BiSeI (P2₁/m)
functional: r²SCAN+D3(BJ)
electron band mass: 0.26 m0

Cu₂ZnGeS₄ (Ama2), -1% isotropic strain within the (001) plane
functional: r²SCAN
median photon energy of the optical transitions: 4.973 eV
strain energy: 1.279 meV/atom
average in-plane stress (tensile positive): -1.010 GPa

NdCuO₃ (Pm3̄m)
functional: GGA-PBEsol
electronic density of states near the Fermi level (within about 0.2 eV): 1.752 states/eV per atom
spin polarization ratio near the Fermi energy: 87.82 %
highest spin moment of any atom: 2.837 μB

K2NiF4-type Ca₂SiO₄
functional: PET-OMat-S+D3(BJ) (machine-learned potential)
volume per atom: 10.6 Å³/atom
lab value: Ca2SiO4 (P21/c): volume = 12.36 Å³/atom (diffraction)

wurtzite MnS
functional: PBEsol+SOC
remark: not the ground state
electronic density of states near the Fermi level (within about 0.2 eV): 0.478 states/eV per atom
highest spin moment of any atom: 4.279 μB
largest orbital moment magnitude on any atom: 0.004 μB
lab value: ordered moment = 5 μB (wurtzite, for Mn)

Sc₃Ag₃VTe₈ (R3̄m)
functional: GGA-PBEsol
remark: without LO-TO splitting
ω_max(Γ): 234 1/cm

Mg2Pt4AlGa3 (Fmm2)
functional: GGA-PBEsol
volume per atom: 16.6 Å³/atom

Hf₂Se₃ (C2/m), cell parameters taken from Hf₂S₃
functional: HSE12
calculated band gap: 0.00 eV

NiCo₆Ge (P6̄m2)
functional: LDA
electronic density of states near the Fermi level (within about 0.2 eV): 1.308 states/eV per atom
spin polarization ratio near the Fermi energy: -62.47 %
highest spin moment of any atom: 1.331 μB

SiCP2 (P21)
functional: HSE
calculated band gap: 0.00 eV

HfSn₂SiO₈ (Pmmn)
functional: HSE
calculated band gap: 3.82 eV

BaMn₂As₂ (I4/mmm)
functional: SCAN
calculated Eg (direct): 0.359 eV

Sr6AsP2At3 (C2/m), -2% uniaxial strain along [100]
functional: r²SCAN
calculated Eg (direct): 1.959 eV

MgGeO₃ (R3), R3 configuration, 88% heteroatomic pairs
functional: r²SCAN
volume per atom: 9.5 Å³/atom
lab value: MgGeO3 (C2/c): volume = 10.88 Å³/atom (293 K, diffraction)

N (Immm), at 3 GPa
functional: HSE06+D3
electron band mass: 1.46 m0

Mg6MnAs2 (P-62m), -1.5% uniaxial strain along [0001]
functional: PBEsol+DMFT
calculated band gap: 0.00 eV

Li₂RuO₃ (Immm)
functional: SOGGA11
magnetic moment per atom: 0.16 μB per atom

Ag₃SeO₃F₃ (R3)
functional: TASK
calculated band gap: 0.00 eV

ZnIn₂Se₄ (R3m)
functional: r²SCAN+D3(BJ)
formation energy per atom: -0.68 eV atom⁻¹

Ir2Ni2Cu2AlGa5 (I4mm), at 8 GPa
functional: SCAN+rVV10
electronic density of states near the Fermi level (within about 0.4 eV): 0.250 states/eV per atom

Sc₃Ir₂Zn (P4/mmm)
functional: r²SCAN-L
formation energy per atom: -0.88 eV atom⁻¹

Sr₂AgSn (P2₁/m)
functional: HSE
calculated band gap: 0.00 eV

chalcopyrite MgSiP2 (I-42d)
functional: HSE
calculated Eg (direct): 1.991 eV
lab value: band gap = 2.34 eV (chalcopyrite, UV-vis-NIR transmittance)

Mg2SiGeO6 (P1), -1.5% uniaxial strain along [001]
functional: GGA-PBEsol
remark: doubtful: it relaxed to a cell whose proportions differ from the given one's by over 8%
electron band mass: 0.38 m0

GdHfN₂ (R3̄m)
functional: GGA-PBEsol
magnetic moment per atom: 1.71 μB per atom

FrMnSb (P4/nmm)
functional: HSE
magnetic moment per atom: 0.00 μB per atom

Ti₃Sn (Pm3̄m)
functional: TM
electronic density of states near the Fermi level (within about 0.2 eV): 1.378 states/eV per atom

vacancy-ordered double perovskite Cs₂PtCl₆, under uniaxial strain of +1.6% in the [110] direction, other dimensions fixed
functional: GGA-PBEsol
remark: doubtful
hole effective mass mh* harmonically averaged over directions: 3.296 m0

CoNi₂Al (P4/mmm)
functional: LDA
formation energy per atom: -0.36 eV atom⁻¹

CsLi₃Ta₄Se₁₂ (Im3̄)
functional: TPSSh
lowest photon energy hν with α ≥ 10 μm⁻¹: 0.236 eV
R(589 nm): 50.53 %
RI at 589 nm: 3.458
extinction coefficient κ (λ = 589 nm): 2.844
RI at 193 nm: 2.013
extinction coefficient κ (λ = 193 nm): 0.968

Pb₂SnS₃ (Amm2), -0.5% strain applied along the [001] axis
functional: rev-vdW-DF2
remark: doubtful
hole effective mass mh* harmonically averaged over directions: 0.382 m0

Mg₂ScSbO₆ (R3)
functional: BEEF-vdW
volume per atom: 11.4 Å³/atom